DFT results

Compound, Symmetry, Case, Theory, Remark, Result, expt.
NbSiSb, P4/nmm, -, r2SCAN meta-GGA, -, elastic modulus (E) 257 GPa, -
Be16SnGe15As32, P-4, -, r²SCANh, -, average volume per atom 20 Å³ per atom, -
ZnNi2O4, I41/a, -, r2SCAN meta-GGA, -, calculated direct band gap 0.47 eV, -
FeZr3Si3, No. 12, -, r2SCAN meta-GGA, -, mass per unit volume 5.88 g/cc; energy relative to the most stable decomposition products 9 meV per atom; atomization energy per atom 5.96 eV/atom; density of states at the Fermi energy 0.42 per eV per atom, -
Ge15RuTe8Se8, No. 1, -, HSE06 hybrid DFT, -, calculated band gap 0.8 eV, -
HfZnN2, No. 156, -, r2SCAN meta-GGA, -, mass per unit volume 9.37 g/cc; energy relative to the most stable decomposition products -69 meV per atom; atomization energy per atom 5.55 eV/atom, -
LaMg3Ag2, P6/mmm, -, r²SCAN+rVV10, -, mass per unit volume 5.18 g/cc; energy relative to the most stable decomposition products 2 meV per atom; atomization energy per atom 2.88 eV/atom; density of states at the Fermi energy 0.67 per eV per atom, -
distrontium germanide, No. 62, -, vdW-DF-cx, -, average volume per atom 32 Å³ per atom, volume 33.67 Å³/atom (diffraction)
GaPtEr, No. 62, -, r2SCAN meta-GGA, 4f moments left out, net magnetization 0.0 μ_B/atom, -
Sc4PS3, No. 139, -, r2SCAN meta-GGA, -, mass per unit volume 3.54 g/cc; energy relative to the most stable decomposition products 0 meV per atom; atomization energy per atom 5.59 eV/atom; density of states at the Fermi energy 0.40 per eV per atom, -
AgAl3As2Te2, P-4m2, (001) surface, r2SCAN meta-GGA, -, "r2SCAN E_ads(CH4, molecular) -0.08 eV", -
MgZn2O3, Immm, -, HSE06 hybrid DFT, -, calculated direct band gap 4.30 eV, "MgZn2O3 (alloy, P63mc): band gap 3.99 eV (film, optical transmission)"
CuBiTe2, No. 62, -, r2SCAN meta-GGA, -, formation energy from the elements -0.2 eV/atom, "CuBiTe2 (phase not stated): formation enthalpy -61.3 kJ/mol (298 K, EMF)"
FeMn2Si, No. 216, (110) face, "PET-MAD, on structures that it relaxed and DFT didn't", "on (110), with the saddle 0.76 eV below the gas", "energy barrier for dissociating gaseous N2 on the surface from a machine learning force field (MLFF), with structures optimised by the same model 0.00 eV", -
TaNiAl, F-43m, -, r2SCAN meta-GGA, -, formation energy from the elements -0.4 eV/atom, -
distrontium cuprate, No. 71, element: Sr, "harmonic phonons (r²SCAN+U, with PBEsol+U's Born charges)", -, "lowest q = 0 optical phonon wavenumber at the r2SCAN+U level (negative for an unstable mode) 119 cm^-1; highest Γ-point phonon frequency without LO-TO splitting (r2SCAN+U) 535 cm^-1; wavenumber of the softest cell-doubling mode from r²SCAN+U (negative when imaginary) 66 cm^-1; imaginary soft-mode frequency from r2SCAN with a Hubbard U correction (most negative value, 0 if none) 0 cm^-1; maximum phonon frequency (r2SCAN+U) 579 cm^-1; mean phonon wavenumber at the r²SCAN+U level 264 cm^-1", -
Fe9Lu2Er, No. 166, -, r2SCAN meta-GGA, -, bulk modulus K 121 GPa, -
Na3ErV2O8, P21/c, Ca on Na's site, the study of a defect in HSE06 (with r²SCAN's lattice and size correction), 4f levels left out, EC − ED (HSE06) 1.24 eV; ionisation energy of the defect's deepest level with respect to the nearer band edge (HSE06) 1.24 eV, -
Hg5Gd, No. 65, (021) face, r2SCAN meta-GGA, -, E_surf 0.6 J/m^2, -
Zn3AgSc4, No. 123, (104) face, r2SCAN meta-GGA, -, work function 3.9 eV, -
ordered Sc1.5In0.5N, No. 194, (0001) face, r2SCAN meta-GGA, -, E_surf 1.7 J/m^2, -
Sr16Al24O48TeSe3, F-43m, -, r2SCAN meta-GGA, -, net magnetization 0.0 μ_B/atom, -
InAlBi2, I-42d, -, RPBE, relaxed again to a volume 9% larger than its try's, DFT (RPBE) adsorption energy for H* 0.48 eV; RPBE adsorption energy of OH -0.47 eV; H adsorption energy minus OH adsorption energy (RPBE) 0.95 eV, -
ScRbS2, No. 194, -, r2SCAN meta-GGA, -, formation energy from the elements -2.0 eV/atom, -